[HSE06 + spin-orbit coupling] Ba2TaN3 [C2/c, #15], electrons: peak τ-scaled power factor σS²/τ at 300 K = 5.8 ×10¹⁰ W/(m K² s), peak τ-scaled power factor σS²/τ at 600 K = 13 ×10¹⁰ W/(m K² s), peak τ-scaled power factor σS²/τ at 900 K = 24 ×10¹⁰ W/(m K² s)
[r2SCAN meta-GGA] BiTa3(PO4)6 [R3, #146]: low-frequency dielectric constant = 10.2
[r2SCAN+U] Cu3MgFe2O8 [R-3m, #166], at 600 kelvin (remark: metallic, and in good metals electrons carry most of the heat; the lattice part leaves out scattering by electrons, so may be too high): lattice thermal conductivity = 4.9 W/(m K), lattice thermal conductivity κ_pure of isotopically pure material = 5.0 W/(m K), lattice thermal conductivity at a crystallite size of 100 nm = 4.0 W/(m K), thermal diffusivity of the lattice = 1.3 mm²/s, constant-volume volumetric heat capacity ρc_v = 3.81 MJ/(m³ K), specific-heat-weighted anharmonic phonon linewidth in percent of frequency = 5.3
[r2SCAN + spin-orbit coupling] Sr2Sc2O5 [C2/m, #12], holes: peak τ-scaled power factor σS²/τ at 300 K = 15 ×10¹⁰ W/(m K² s), peak τ-scaled power factor σS²/τ at 600 K = 28 ×10¹⁰ W/(m K² s), peak τ-scaled power factor σS²/τ at 900 K = 34 ×10¹⁰ W/(m K² s)
[r2SCAN meta-GGA] BaAu2F8 [I-4, #82]: energy above the convex hull = 0.0 meV per atom, atomisation energy per atom = 3.55 eV per atom, crystallographic density Dx = 6.31 g/cm³, formation energy per atom including spin-orbit coupling = -2.126 eV per atom
[r2SCAN meta-GGA] BaPuO3 [Pnma, #62]: E_form = -3.34 eV per atom [experiment: formation enthalpy = -1661 kJ/mol (a second-law value, by Knudsen-cell mass spectrometry)]
[r2SCAN+U] double perovskite Sr2CoNbO6 [Fm-3m, #225]: low-frequency dielectric constant = 21.7
[HSE06 + spin-orbit coupling] Ba(C2H2O4)(C2O4)·2H2O [C2/c], electrons (remark: The electrons are so heavy that they may hop rather than move in bands, which the calculation assumes): peak τ-scaled power factor σS²/τ at 300 K = 6.8 ×10¹⁰ W/(m K² s), peak τ-scaled power factor σS²/τ at 600 K = 5.7 ×10¹⁰ W/(m K² s), peak τ-scaled power factor σS²/τ at 900 K = 4.4 ×10¹⁰ W/(m K² s)